stannite-type Cu2ZnSnS4, +1.5% (110) biaxial strain by PET-OMat-S (machine-learned potential) -> volume 21 Å³ per atom [expt.: unstrained Cu2ZnSnS4 (I-4): volume 20.02 Å³/atom (293 K, diffraction)]